Computed values

Within optB86b-vdW, Sc₂Ge₂Te₇ in C2/m (remark: doubtful: it includes the strain energy of another functional's geometry) is found to have a formation energy per atom of -0.3 eV atom⁻¹.
Within PBEsol, Al₄NPSbAs in I4̄ is found to have a reciprocal of the direction-averaged inverse hole effective mass of 0.701 mₑ, a shear modulus (VRH average) of 45.96 GPa, an aggregate Young's modulus Y (VRH) of 117.9 GPa, an elastic stiffness c11 of 134.2 GPa and an elastic stiffness c12 of 70.21 GPa.
Within PBEsol, KLiBe2Sb2 in P-3m1 is found to have a compression modulus of 39 GPa.
perovskite KTaO₃ (relaxed from Pm-3m) was studied in r²SCAN (remark: without LO-TO splitting), where its maximum zone-center phonon frequency (no LO-TO splitting) equals 531 cm^-1. When it is measured, the highest zone-centre phonon is 546 cm⁻¹ (single crystal, 300 K, hyper-Raman scattering).
LaAu₂ZnGa intermetallic in I4̄m2 was studied in optB86b-vdW, where its formation energy per atom equals -0.6 eV atom⁻¹.
PdAu₄Sn intermetallic in C2/m ((010) biaxial strain, ε = +0.75%) was studied in PBEsol, where its mean atomic volume equals 17 Å³ per atom.
Sr2BeAs2 in Cmc21 (on the lattice of Sr2BeP2) was studied in r²SCAN, where its mean NN distance equals 2.558 angstrom and its mean first-shell distance at the As site equals 2.260 angstrom.
Mg2CdP2 in P3m1 was studied in PET-OMAD-S (machine-learned potential), where its shear modulus (VRH average) equals 25.08 GPa, its aggregate Young's modulus Y (VRH) equals 66.49 GPa, its elastic stiffness c11 equals 111.2 GPa, its elastic stiffness c12 equals 58.68 GPa, its elastic stiffness c13 equals 33.51 GPa and its elastic stiffness c33 equals 102.5 GPa.
TiAu₄ intermetallic in I4/m was studied in optB88-vdW, where its lowest ω_opt(Γ) (< 0 if imaginary) equals 65.72 cm^-1.
Within LDA, indium aluminum telluride (In₃AlTe₆) in R3 is found to have a mean atomic volume of 30 Å³ per atom.
Within r²SCAN, CaLiAuAl in Cmc21 (on the lattice of CaMgAuAl) is found to have a DOS near EF (about ±0.2 eV) of 0.428 states/eV per atom.
Within HSE06, gold silver tin antimonide (Au₂Ag₂SnSb) in I4mm is found to have a mean atomic volume of 21 Å³ per atom.